Calculated properties

When InGa₅As₆ (space group P3m1) (-1% uniaxial strain along [0001]) is calculated with MACE-MPA-0+D3(BJ) (machine-learned potential), the min. optical phonon freq. at Γ (imag. as negative) is 31.62 1/cm.
When ordered In₀.₅GaAl₀.₅O₃ (space group Cm) is calculated with PBE+D3, the mean atomic volume is 11.4 Å^3/atom.
When SnSiO4 (space group C2) (at 3 GPa) is calculated with DFT (LDA), the mean atomic volume is 14.9 Å^3/atom.
We ran DFT-PBE on Sn2GeC (space group Pmm2) and found that its min. optical phonon freq. at Γ (imag. as negative) is 74.39 1/cm.
When VRuNiSi (space group I-4m2) (at 16 GPa) is calculated with DFT-PBE, the average DOS within approximately ±0.2 eV of the Fermi level is 0.914 states/eV per atom, the Fermi-surface average of v_F is 2.182 10⁵ m/s, the spin polarization near E_F is -16.63 % and the highest spin magnetic moment among all atomic sites is 0.666 μB.
We ran DFT-PBE on Ru₃RhCo₂Al₆ (space group Cm) (-3.6% biaxial strain in the (001) plane, other dimensions held) (remark: doubtful) and found that its average DOS within approximately ±0.4 eV of the Fermi level is 0.438 states/eV per atom.
When Ca₂TiCrO₆ (space group P4/mmm) (at 12 GPa) is calculated with DFT-r2SCAN, the average DOS within approximately ±0.2 eV of the Fermi level is 0.371 states/eV per atom, the spin polarization near E_F is 100 % and the highest spin magnetic moment among all atomic sites is 1.801 μB.
We ran MACE-MPA-0 (machine-learned potential) on ordered Ga₀.₇₅Al₀.₂₅As (space group Amm2) (+4.5% shear strain between [100] and [010]) and found that its total energy per atom referenced to zero strain is 3.033 meV per atom and its shear stress σ_s is 0.907 GPa.
When a sheet of SbGaSe2Te is calculated with DFT-PBEsol (remark: doubtful), the conduction band minimum below the vacuum level is 4.38 eV.
When ordered Hf₀.₆₂₅Zr₀.₃₇₅N (space group Cm) is calculated with PET-OMAD-S (machine-learned potential) (remark: without LO-TO splitting), the highest-frequency Γ mode without LO–TO splitting is 561 1/cm.
When Ag₅CuSn₂ (space group Pm) (-0.5% uniaxial strain along [100]) is calculated with DFT-PBEsol, the lattice parameter along the a axis is 5.021 angstrom, the lattice parameter b is 4.712 angstrom, the c-axis length is 5.908 angstrom, the mass per unit volume is 9.982 g cm⁻³, the ⟨d_NN⟩ is 2.844 angstrom and the shortest Sn–neighbor distance in the first coordination shell is 2.813 angstrom.
When ordered Ga₀.₇₅Al₀.₂₅P (space group Pmm2) (-3% uniaxial strain along [001]) is calculated with PBE+D3(BJ), the harmonic average of the effective mass of holes over crystal directions is 0.256 m0, the total energy per atom referenced to zero strain is 5.073 meV per atom and the axial stress under uniaxial loading (tensile positive) is -2.515 GPa.
We ran DFT-PBE on Al3BAs4 (space group P-43m) and found that its theoretical lowest direct band-gap energy E_dir is 1.102 eV.
We ran AM05 on TiMo (space group Cmmm) and found that its mean atomic volume is 15.5 Å^3/atom.
When Mg4S3Te (space group Pm) (+0.75% uniaxial strain along [010]) is calculated with SCAN, the m_e* is 0.26 m0.
When ordered GaP₀.₅Sb₀.₅ (space group R-3m) is calculated with BLYP, the mean atomic volume is 22.7 Å^3/atom.
We ran HSE03 on CoNiTi₂O₆ (space group R3) (+2.4% uniaxial strain along [0001]) (remark: not the ground state) and found that its net magnetization is 0.50 μ_B/atom.
When Li₂AuBi (space group F-43m) (at 2.5 GPa) is calculated with DFT-PBEsol, the average DOS within approximately ±0.2 eV of the Fermi level is 0.116 states/eV per atom.
When antifluorite Mg₂Ge is calculated with DFT (LDA), the polycrystalline shear modulus in the Voigt-Reuss-Hill approximation is 45.26 GPa, the E_VRH is 107.2 GPa, the elastic constant C11 is 118.8 GPa, the elastic constant C12 is 25.66 GPa and the elastic constant C44 is 44.40 GPa. When it is measured, the shear modulus is 46.8 GPa (Voigt average from measured stiffnesses), the C11 is 117.9 GPa, the C12 is 23 GPa and the C44 is 47 GPa (single crystal, 298 K, adiabatic).
When LaAgOS (space group P3m1) (+1.2% uniaxial strain along [1-100]) is calculated with PET-OMAD-S (machine-learned potential), the mean atomic volume is 21.4 Å^3/atom. In the lab, unstrained LaAgOS (P4/nmm) shows a volume of 18.53 Å³/atom (diffraction).
When LiAgZn₂ (space group Fm-3m) is calculated with MACE-MPA-0 (machine-learned potential), the mean atomic volume is 15.3 Å^3/atom.
We ran DFT-PBE on AgInSTe (space group Cc) (P1 order with 67% unlike pairs) and found that its energy per atom referenced to the I212121 atomic arrangement is -11.92 meV per atom.
When ordered Sn₀.₅Ge₀.₅ (space group F-43m) is calculated with LDA (VWN) (remark: doubtful), the average DOS within approximately ±0.2 eV of the Fermi level is 0.055 states/eV per atom.
We ran DFT-PBEsol on ordered Y₃Sc₀.₅In₀.₅N₄ (space group P2/m) and found that its m_e* is 0.21 m0.